DFT results

When ordered Mg0.5Zn0.5Sc (Fm-3m) is calculated with BLYP, the elastic tensor component C44 is 48.87 GPa, the Poisson's ratio (Voigt–Reuss–Hill average) is 0.280, the longitudinal wave speed c_L in a polycrystal is 5.168 km/s, the speed of sound (shear waves, polycrystal) is 2.858 km/s and the θ_D from elastic constants is 342.2 K. When Pd4CuGaAs (P4/mmm) is calculated with GGA-PBEsol (remark: doubtful), the electronic density of states near the Fermi level (within about 0.2 eV) is 0.450 states/eV per atom. When ordered MgBr0.5I1.5 (Pm) (uniaxially strained by +3% along [010], zero transverse strain) is calculated with MACE-MPA-0+D3(BJ) (machine-learned potential), the elastic strain energy is 4.413 meV/atom and the uniaxial stress σ (positive in tension) is 1.388 GPa. When PrOF (P4/nmm) is calculated with HSE06 hybrid DFT, the mean atomic volume is 13.3 A^3/atom. We ran GGA-PBEsol on RbCsMgBrCl3 (I4mm) (+3% (001) biaxial strain) (remark: without LO-TO splitting) and found that its highest phonon wavenumber at q = 0 (without LO–TO splitting) is 291 cm^-1. We ran PET-OMat-S (machine-learned potential) on YSH (P63/mmc) (+2% biaxial strain in the (11-20) plane) and found that its lowest Γ-point phonon frequency excluding acoustic modes (imaginary reported as negative) is 109.3 cm^-1. Measurements on CdO (Fm-3m) find a volume of 12.94 Å³/atom (diffraction). When wurtzite CdO (P63mc) is calculated with GGA-PBEsol, the mean atomic volume is 16.1 A^3/atom. When K2NaSb (F-43m) is calculated with WC, the formation energy per atom is -0.41 eV atom⁻¹. We ran r2SCAN meta-GGA on Fe5NiGa2 (I4/mmm) (-2% (100) biaxial strain) and found that its mean atomic volume is 11.6 A^3/atom. When ordered In0.75Ga0.25Sb (Pm) is calculated with WC (remark: doubtful: it includes the strain energy of another functional's geometry), the formation energy per atom is -0.07 eV atom⁻¹. When K2AuCuSe2 (C2/m) is calculated with DFT-LDA, the mean atomic volume is 28.6 A^3/atom. We ran SevenNet-0 (machine-learned potential) on Y2In2Se3S3 (P1) and found that its Voigt–Reuss–Hill shear modulus is 12.89 GPa, its E_Hill is 35.75 GPa, its highest Γ-point phonon frequency of the simulation cell is 279.3 cm^-1, its E_mix (ref. YInSe3 and YInS3, both R3c) is 5.663 meV/atom, its Poisson's ratio (Voigt–Reuss–Hill average) is 0.387 and its longitudinal wave speed c_L in a polycrystal is 3.873 km/s. We ran r2SCAN meta-GGA on Ba2Ca2SiGeSe8 (Pm) (on the lattice of Ba2Ca2SiGeS8) and found that its lowest Γ-point phonon frequency excluding acoustic modes (imaginary reported as negative) is -45.64 cm^-1. When unstrained CuAlSe2 (I-42d) is measured, the static permittivity is 8.28 (in the basal plane, polarised infrared reflectivity). We ran r2SCAN meta-GGA on chalcopyrite CuAlSe2 (I-42d) (+2% (100) biaxial strain) and found that its static relative permittivity is 9.0. We ran HSE06 hybrid DFT on ordered AgGaS0.5Te1.5 (C2) (at 1.5 gigapascals) and found that its lowest Γ-point phonon frequency excluding acoustic modes (imaginary reported as negative) is 28.88 cm^-1. We ran r2SCAN meta-GGA on MgIn2GeN4 (I-42m) and found that its mean atomic volume is 13.6 A^3/atom.